DFT results

| formula | symmetry | case | method | result | experiment |
|---|---|---|---|---|---|
| Ti2SC MAX phase | - | - | r2SCAN | density of states within about 0.2 eV of the Fermi energy 0.262 states/eV per atom | - |
| BaSrScBiO6 | R3 | - | QSGW | theoretical energy gap 5.07 eV | - |
| Cs2Mg2Zn6As3P3 | C2 | C2 order with 73% unlike pairs | PET-OMat-S (machine-learned potential) | E_form -0.41 eV atom⁻¹ | - |
| AlB2-type CrB2 | P6/mmm | - | MS-PBEl | magnetization M 0.65 μ_B/atom | - |
| C5H5Br5 | No. 14 | P = 8 GPa | PET-OMAD-S+D3(BJ) (machine-learned potential) | atomic volume 11.8 A^3/atom | C5H5Br5 (P21/c) at ambient pressure: volume = 16.50 Å³/atom (150 K, diffraction) |
| W5Nb2 | No. 166 | - | PBEsol | atomic volume 16.1 A^3/atom | - |
| Al3In3As5Sb | No. 156 | in the unit cell of In3Al3P5Sb | r2SCAN | average distance from each atom to its closest neighbor 2.474 angstrom; average of the 4 shortest interatomic distances from the As site 2.490 angstrom | - |
| AgKCl3 | No. 167 | initial space group R3c | PET-OMat-S (machine-learned potential) | total energy with respect to the R-3c structure 0.16 meV/atom | - |
| Al5Co4Mo | No. 123 | - | MACE-MPA-0 (machine-learned potential) | atomic volume 12.3 A^3/atom | - |
| Tl4O5Te | No. 87 | - | SevenNet-l3i5 (machine-learned potential) | E_form -0.85 eV atom⁻¹ | - |
| Ti3Ag3Pt2 | R-3m | - | r2SCAN | E_form -0.21 eV atom⁻¹ | - |
| SnLu2O | No. 129 | in the unit cell of La2SnO | HSE06 | theoretical energy gap 0.00 eV | - |
| Zn3Be2S3Te2 | No. 160 | - | MACE-MPA-0 (machine-learned potential) | GH 22.30 GPa; E_VRH 58.94 GPa; c11 76.01 GPa; c12 41.11 GPa; c13 35.21 GPa; c33 128.8 GPa | - |
| W3VS3Se5 | P3m1 | - | r²SCAN+D3(BJ) | density of states within about 0.4 eV of the Fermi energy 0.193 states/eV per atom; degree of spin polarisation around EF -18.94 %; largest atomic spin magnetic moment 1.012 μB | - |
| Mg2Pb2SSe3 | No. 99 | under biaxial strain of +3% in the (110) plane | GLLB-SC | harmonic mean of the directional hole effective masses 0.280 m₀ | - |
| MnNiZn6 | I4/mmm | at 3 GPa | PBEsol | density of states within about 0.4 eV of the Fermi energy 0.387 states/eV per atom; largest atomic spin magnetic moment 2.434 μB | - |